Simulation summary

formula & space group & case & theory & remark & result & measured \\
\hline
4H-S$_{2}$Sn & #186 & - & r2SCAN+rVV10 & - & calculated smallest direct gap 1.853 eV & S2Sn (CdI2 type (C6), P-3m1): smallest direct gap = 2.88 eV (direct transition, optical absorption) \\
antiperovskite BiMg$_{3}$N & - & - & r2SCAN+SOC & - & hole mass (harmonic mean over directions) 0.115 m_e & - \\
ZrMoS4 & Pmmn & - & rVV10 & - & bulk modulus 50 GPa & - \\
CuMoZr$_{2}$ & #123 & lattice parameters set to Zr$_{2}$MoAu values & HSE06 & doubtful; without LO-TO splitting & highest zone-center phonon 209 cm-1 & - \\
GeLaOPd & #129 & - & r2SCAN+D3(BJ)-ATM & - & density of states within about 0.2 eV of the Fermi level 0.268 states/eV per atom & - \\
Ag$_{2}$CdGeTe$_{4}$ & #82 & - & SCAN & doubtful: it includes the strain energy of another functional's geometry & formation energy -0.2 eV/atom & - \\
D022 Pt$_{3}$Ta & #139 & - & rSCAN & - & volume 16 Å³/atom & Pt3Ta (Pmmn): volume = 15.39 Å³/atom (diffraction) \\
MoP & #109 & - & PBEsol & - & resistivity times mean free path, ρλ (in the basal plane) 11.14 10⁻¹⁶ Ω m²; resistivity times mean free path, ρλ (along c) 9.361 10⁻¹⁶ Ω m² & - \\
Ba2AlVO6 & Fm-3m & on the lattice of Sr2AlVO6 & PBEsol & - & calculated smallest direct gap 1.573 eV & - \\
Nb2GaAl3 & R-3m & - & PBEsol & - & density of states within about 0.2 eV of the Fermi level 0.568 states/eV per atom & - \\
Li$_{7}$Ni & #225 & lattice parameters set to NiAg$_{7}$ values & r2SCAN & - & density of states within about 0.2 eV of the Fermi level 0.405 states/eV per atom; largest spin moment on one atom 0.056 μB & - \\
Ag$_{2}$BeGeTe$_{4}$ & #121 & - & r2SCAN+rVV10 & - & calculated band gap 0.0 eV & - \\
C$_{4}$HfTaV$_{2}$ & #65 & - & PBEsol & - & formation energy -0.6 eV/atom & - \\
CaPt$_{4}$Y$_{3}$Zn$_{2}$ & #5 & - & r2SCAN+SOC & doubtful: it includes the strain energy of another functional's geometry & formation energy -1.1 eV/atom & - \\
1T-PtSe$_{2}$ & - & - & optB88-vdW & without LO-TO splitting & highest zone-center phonon 216 cm-1 & - \\
Cu2O3 & Fdd2 & - & r2SCAN & - & density 5.934 g/cm³; mean distance to the nearest neighbour 1.813 Å; lattice constant a 9.577 Å; lattice constant b 11.88 Å; mean distance from the Cu site to its 4 nearest neighbours 1.846 Å & - \\
La2Rh4CoNiB2 & I4/mmm & - & PBEsol & without LO-TO splitting & highest zone-center phonon 629 cm-1 & - \\
BaGeIn$_{2}$Mg & #44 & - & PET-OMat-S (machine-learned potential) & - & bulk modulus 35 GPa & - \\
Cu$_{2}$GaInSe$_{2}$Te$_{2}$ & #1 & - & PBEsol & without LO-TO splitting & highest zone-center phonon 224 cm-1 & - \\
AgCa$_{2}$Ga & #123 & - & HSE06 & - & volume 25 Å³/atom & - \\
Na2Li2SnO4 & C2/m & - & r2SCAN & - & lowest optical phonon at the zone centre (negative if imaginary) 156.9 cm⁻¹; mean electronic relative permittivity 2.953; long-wavelength refractive index (mean over directions) 1.718 & - \\
F$_{5}$Fr$_{2}$Rh & #123 & (001) biaxial strain, ε = -3% & r2SCAN & - & lattice constant a 6.553 Å; lattice constant c 4.101 Å; density 6.072 g/cm³; mean distance to the nearest neighbour 2.269 Å; shortest distance from Rh to its first shell of neighbours 1.975 Å; longest distance from Rh to its first shell of neighbours 2.050 Å & - \\
RbKNaAs & P63mc & - & r2SCAN & - & formation energy -0.5 eV/atom & - \\
Cu$_{4}$NiSn & #216 & - & r2SCAN & - & volume 13 Å³/atom & - \\
NbRuIrCo & Pmmm & at 4.5 GPa & HISS & - & density of states within about 0.2 eV of the Fermi level 0.401 states/eV per atom; mean Fermi velocity 6.675 10⁵ m/s & - \\
Hf3PtS3Se5 & P3m1 & - & r2SCAN+rVV10 & doubtful & lattice constant c 23.63 Å & - \\
As$_{2}$BiCsZn$_{4}$ & #123 & ε_[001] = -1%, uniaxial & PBEsol+SOC & - & density of states within about 0.2 eV of the Fermi level 0.113 states/eV per atom & - \\
IrRu & #59 & - & AM05 & - & volume 14 Å³/atom & - \\
GeSi & #156 & (0001) biaxial strain, ε = +4.5% & GFN1-xTB (tight binding) & - & energy relative to the unstrained cell 40.98 meV/atom; mean in-plane stress, positive in tension 5.627 GPa & - \\
LaPSeY & #160 & - & PBEsol & - & volume 25 Å³/atom & - \\
Al$_{2}$As$_{3}$B$_{3}$Sb$_{2}$ & #44 & - & HSE06 & - & volume 19 Å³/atom & - \\
HKS & #11 & - & LDA & doubtful: it relaxed to a cell whose proportions differ from the given one's by over 8% & volume 21 Å³/atom & - \\